DFT results

When monoclinic Ac3Cs2KTe6 (C2/m, No. 12) is calculated with DFT-PBEsol, the volume is 43.2 Å³ per atom.
We ran rVV10 on trigonal Mo3S5Te3Zr (P3m1, No. 156) and found that its density of states within about 0.4 eV of the Fermi level is 0.295 states/eV per atom, its spin polarisation near the Fermi level is 11.08 %, its shear modulus (Hill average) is 18.49 GPa, its Young's modulus (Hill average) is 49.02 GPa, its elastic constant C11 is 104.8 GPa and its elastic constant C12 is 62.73 GPa.
We ran DFT-r2SCAN on rhombohedral N2RbTa (R-3m, No. 166) and found that its hole mass (harmonic mean over directions) is 0.357 m_e.
When tetragonal GaHf4Pd (I422, No. 97) is calculated with DFT-PBEsol, the phonon-limited resistivity at 300 K is 94.3 μΩ cm.
When orthorhombic AlH4Na (Cmcm, No. 63) is calculated with DFT-PBEsol (remark: doubtful: two programs disagree under PBEsol), the lowest optical phonon at the zone centre (negative if imaginary) is 34.18 cm⁻¹.
We ran BLYP on tetragonal ordered Mg0.5Hg0.5Te (P-4m2, No. 115) (ε_biax = +1% in the (001) plane, all other strains zero) and found that its energy relative to the unstrained cell is 1.557 meV/atom and its mean in-plane stress, positive in tension is 0.679 GPa.
When tetragonal GeSSc (P4/nmm, No. 129) is calculated with MACE-MPA-0 (machine-learned potential), the formation energy is -1.21 eV per atom.
We ran DFT-r2SCAN on monoclinic O2SSeSnSr2 (Cm, No. 8) and found that its volume is 20.8 Å³ per atom.
When cubic ordered PtSi0.5Ge1.5 (Pn-3m, No. 224) is calculated with DFT-r2SCAN, the formation energy is -0.29 eV per atom.
We ran rigid-ion Morse (force field) on NiAs-type BaO (P63/mmc, No. 194) (ε_biax = +1% in the (10-10) plane) and found that its energy relative to the unstrained cell is 1.273 meV/atom and its mean in-plane stress, positive in tension is 0.968 GPa.
When AlB2-type NbB2 (P6/mmm) (+3.6% shear strain between [11-20] and [0001]) is calculated with DFT-r2SCAN, the mean distance to the nearest neighbour is 1.996 Å, the shortest distance from Nb to its first shell of neighbours is 2.405 Å and the longest distance from Nb to its first shell of neighbours is 2.481 Å.
We ran vdW-DF-cx on tetragonal ordered Li0.5K0.5AlS2 (I-4, No. 82) and found that its calculated band gap is 3.27 eV.
When rhombohedral Bi3Ga5PSb (R3m, No. 160) is calculated with HSE12s, the volume is 28.9 Å³ per atom.
We ran evGW0@r2SCAN on TeSO6 (R-3) and found that its calculated smallest direct gap is 3.606 eV.
We ran DFT-PBEsol on trigonal As2Cu2Y (P-3m1, No. 164) and found that its density of states within about 0.2 eV of the Fermi level is 0.433 states/eV per atom, its elastic constant C11 is 164.6 GPa, its elastic constant C12 is 62.98 GPa, its elastic constant C13 is 78.92 GPa, its elastic constant C33 is 139.0 GPa and its elastic constant C44 is -3.51 GPa.
We ran DFT-HSE06 on LaPtSn (P-6m2) (-1.2% biaxial strain in the (11-20) plane) (remark: without LO-TO splitting) and found that its highest zone-center phonon is 178 cm⁻¹.
When monoclinic Cd6SSe4Te (Cm, No. 8) is calculated with DFT-PBEsol, the calculated band gap is 0.25 eV.
When trigonal S3Se2TeZr3 (P3m1, No. 156) is calculated with HSE06+D3(BJ), the volume is 23.2 Å³ per atom.
When hexagonal Al5NiSc3 (P-62m, No. 189) (at the lattice parameters of La3NiAl5) is calculated with DFT (LDA), the density of states within about 0.2 eV of the Fermi level is 0.456 states/eV per atom.
We ran DFT-HSE06 on rhombohedral DySi6Y2 (R-3m, No. 166) and found that its magnetic moment is 0.54 μB per atom.
When trigonal As2LaMgNi2 (P-3m1, No. 164) is calculated with HISS, the density of states within about 0.2 eV of the Fermi level is 0.313 states/eV per atom.
We ran DFT-PBEsol on rhombohedral AgInS2 (R3m, No. 160) and found that its density is 4.948 g/cm³, its mean distance to the nearest neighbour is 2.452 Å, its lattice constant a is 4.112 Å, its lattice constant c is 19.72 Å and its mean distance from the Ag site to its 4 nearest neighbours is 2.483 Å. Measurements on AgInS2 (chalcopyrite, I-42d) find a density of 5 g/cm³ (X-ray).
We ran DFT-PBEsol on cubic Ga3Rh (Pm-3m, No. 221) and found that its volume is 14.6 Å³ per atom. Experiment gives Ga3Rh (Cmc21) a volume of 15.56 Å³/atom (diffraction).
We ran DFT-r2SCAN on hexagonal Ir7Ru (P-6m2, No. 187) and found that its bulk modulus is 373 GPa.